Compound & Space group & System & experiment & Functional & Remark & Result \\
\hline
InPO4 & P3121 & - & - & MACE-MPA-0 (machine-learned potential) & without LO-TO splitting & ω$_{max}$(Γ) 1077 cm^-1 \\
Pb$_2$ZrSnO$_6$ & P4mm & - & - & PET-OMat-S (machine-learned potential) & - & volume per atom 15 Å³/atom \\
Mn$_2$Pd$_3$Ag$_3$ & I4mm & -0.75% uniaxial strain along [001] & - & PBE & - & D(E) averaged from about 0.2 eV below to about 0.2 eV above E$_F$ 0.337 states/eV per atom; spin polarisation near the Fermi level -8.01 %; maximum site-projected spin moment 4.011 μ_B; strain energy E$_s$ 0.298 meV atom⁻¹; σ$_{uniaxial}$ (tensile > 0) -0.617 GPa \\
O6 Ru1 Sn1 Sr2 & Fm-3m, cubic & - & - & PBEsol & - & D(E) averaged from about 0.2 eV below to about 0.2 eV above E$_F$ 0.414 states/eV per atom; spin polarisation near the Fermi level -91.93 % \\
CdPbO$_2$ & - & ultrathin sheet, -1% biaxial strain in its plane & - & rev-vdW-DF2 & doubtful & IP 4.2 eV \\
WMoTe$_4$ & P$\bar{6}$m2 & -1.5% biaxial strain in the (0001) plane & - & optB88-vdW & - & effective mass of electrons 0.44 m_e \\
InGa$_5$Sb$_2$As$_4$ & Pm & - & - & PBEsol & - & theoretical density 5.457 g/cm3; mean nearest-neighbor separation 2.502 Å; length of lattice vector a 7.214 Å; unit-cell parameter b 4.154 Å; c-axis length 10.22 Å; conventional-cell β 90.10 degrees \\
WMo$_2$Al & Ama2 & - & - & LAK & - & D(E) averaged from about 0.2 eV below to about 0.2 eV above E$_F$ 0.438 states/eV per atom \\
TiHf2NbSe8 & Cmm2 & - & - & MACE-MPA-0 (machine-learned potential) & - & volume per atom 25 Å³/atom \\
Al2PSb & R3m & - & - & PBE+D3(BJ) & - & calculated minimum direct band gap 0.467 eV \\
C15 ZrZn$_2$ & Fd$\bar{3}$m & - & volume = 16.86 Å³/atom (diffraction) & rev-vdW-DF2 & - & volume per atom 17 Å³/atom \\
H2CdO2 & P-3m1 & -0.5% biaxial strain in the (0001) plane & - & LDA & - & strain energy E$_s$ 0.236 meV atom⁻¹; avg. in-plane stress (+ = tension) -0.816 GPa \\
Ga$_4$Al$_2$P$_3$N$_3$ & Pm & - & - & PBEsol & without LO-TO splitting & ω$_{max}$(Γ) 674 cm^-1 \\
HfZrSe$_3$Te & P3m1 & -1.5% biaxial strain in the (0001) plane, other dimensions held & - & optB88-vdW & - & D(E) averaged from about 0.2 eV below to about 0.2 eV above E$_F$ 0.189 states/eV per atom \\
K$_5$VO$_4$ & Pmmn & - & - & PBE+U & - & length of lattice vector a 7.999 Å; unit-cell parameter b 8.366 Å; c-axis length 6.260 Å \\
rhombohedral BTO & - & -4.5% uniaxial strain along [0001], other dimensions held & - & PBEsol & doubtful & mean nearest-neighbor separation 2.078 Å; shortest O–neighbor distance in the first coordination shell 1.917 Å; longest O–neighbour distance in the first coordination sphere 1.917 Å \\